Calculated properties

[r2SCAN meta-GGA] GeS₂-II: bulk modulus B = 24 GPa; vs expt.: GeS2 (amorphous): bulk modulus 13.5 GPa
[HISS] Mo2SSe3 (Pmc21), sheet, 2 layers: calculated band gap = 1.77 eV
[DFT (PBEsol)] MoInO4 (P21/c), (001) surface, 3.6 Å film: CBM depth below vacuum = 4.48 eV
[DFT-LDA] Ni3Te2Se4 (C2/m), (010) surface, 7.3 Å film: vacuum work function = 5.13 eV
[SevenNet-0 (machine-learned potential)] AgCs₃K₂Sb₂ (#12): mean atomic volume = 43.4 Å³ per atom
[DFT (PBEsol)] Au₃CuHf₂, (110)-oriented film, thickness ~7 Å, Hg replacing the outermost Au atoms: electronic DOS in a window of about ±0.2 eV centered on the Fermi energy = 0.708 states/eV per atom
[MS-B86bl] O₂Pb (#62), (100) surface plane, 12.2 Å thick: electronic DOS in a window of about ±0.2 eV centered on the Fermi energy = 0.122 states/eV per atom
[PBEsol+DMFT] Br₄Cl₂RuTl₂ (#12), (110) surface plane, 5.7 Å thick: maximum PM-phase persistent d-shell moment = 1.718 Bohr magnetons, largest unscreened (instantaneous) d-shell local moment = 2.117 Bohr magnetons
[optB86b-vdW] BaRhPdSb2 (P4/nmm): electronic DOS in a window of about ±0.2 eV centered on the Fermi energy = 0.578 states/eV per atom
[r2SCAN meta-GGA] CCoCr₂Y (#123) (remark: doubtful: the cell isn't fully relaxed): mean atomic volume = 13.4 Å³ per atom
[r2SCAN+D4] Ga4N2PAs (Cm), (010) surface, 7.1 Å film (remark: doubtful: it includes the strain energy of another functional's geometry): surface energy per unit area = 0.41 J/m2
[r2SCAN meta-GGA] Ag₂CaGe₂ (#69): mean atomic volume = 20.4 Å³ per atom; vs expt.: Ag2CaGe2 (I4/mmm): volume 20.49 Å³/atom (diffraction)
[GW (G₀W₀@r2SCAN)] Ag2TeI6 (P-31m), sheet, 1 layer: calculated band gap = 3.43 eV
[mBEEF] MoIr2Co (I4/mmm) (remark: doubtful: it includes the strain energy of another functional's geometry): enthalpy of formation = -0.22 eV per atom
[PET-MAD-S 1.6 (machine-learned potential)] AuCu₇Sn₈ (#10), Bi substituting for Sn (site 3 of 3), 1/16 substitution: substitutional energy = 0.25 eV
[DFT (PBEsol)] Ge₄NbTa₂VZr₄ (#12): mean atomic volume = 17.7 Å³ per atom
[WC] GeSc (#15): electronic DOS in a window of about ±0.4 eV centered on the Fermi energy = 0.521 states/eV per atom
[r2SCAN meta-GGA] B-Nb2O5 (C2/c), Ni substituting for Nb, 1 in 8 (remark: doubtful): calculated maximum bandgap in the neighbourhood of the Fermi energy = 1.192 eV; vs expt.: undoped Nb2O5 (U3O8 type): band gap 3.3 eV
[HSE06+D3] Hf₃Se₁₀Ti₂ (#12), freestanding sheet, 2 monolayers: CBM depth below vacuum = 5.11 eV
[vdW-DF2] Ni₅O₈ (#12), (100) surface plane, 9.0 Å thick (remark: not the ground state): E_vac − E_VBM = 5.39 eV
[HSE06 hybrid DFT] Sc3In2Al3N8 (P2/m), Sn substituting for Al (site 1 of 2), 1 in 6: calculated maximum bandgap in the neighbourhood of the Fermi energy = 2.652 eV, calculated occupied-unoccupied gap = 0.000 eV
[HSE06 hybrid DFT] HfSi₂TaW₂ (#42): electronic DOS in a window of about ±0.2 eV centered on the Fermi energy = 0.552 states/eV per atom
[r2SCAN meta-GGA] CoCu₈ (#139), (001) surface plane, 7.1 Å thick: average nearest-neighbor distance ⟨d_NN⟩ = 2.495 Å, vertical distance between the film's topmost and bottommost nuclei = 5.348 Å, shortest interatomic distance d_min = 2.485 Å
[DFT (PBEsol)] HfZrCS (P-3m1), neutral Hf vacancy, 32-atom cell: electronic DOS in a window of about ±0.4 eV centered on the Fermi energy = 0.256 states/eV per atom
[DFT (PBEsol)] InAg6Al (P4/mmm): spectral reflectance at 589 nm = 78.67 %, k at 589 nm = 4.080, k at 193 nm = 1.583
[DFT (PBEsol)] C₅Si₄Ti (#8), neutral C vacancy (site 4 of 5), 30-atom supercell: calculated maximum bandgap in the neighbourhood of the Fermi energy = 0.823 eV, calculated occupied-unoccupied gap = 0.000 eV
[r2SCAN meta-GGA] La₄PdRh (#124): enthalpy of formation = -0.52 eV per atom
[r2SCAN meta-GGA] AuCuSn₂ (#156), Cd substituting for Sn (site 1 of 8), 1/24 substitution (remark: doubtful): substitutional energy = -0.02 eV
[r2SCAN+SOC] AuGa₃Pd₄Sr₂ (#115), neutral Pd vacancy (site 1 of 3), 30-atom simulation cell, with respect to the elemental phases (remark: doubtful: it includes the strain energy of another functional's geometry): formation energy E_f = 1.48 eV
[MS0] BiGaSnTe (R3m), Si substituting for Sn, 1 in 7: electronic DOS in a window of about ±0.4 eV centered on the Fermi energy = 0.095 states/eV per atom
[r2SCAN meta-GGA] Mo₂Si₆Ta (#12), (001) surface plane, 9.0 Å thick: average nearest-neighbor distance ⟨d_NN⟩ = 2.511 Å, vertical distance between the film's topmost and bottommost nuclei = 8.035 Å, shortest interatomic distance d_min = 2.427 Å
[HISS] Bi₂F₈Zn (#12): calculated band gap = 6.88 eV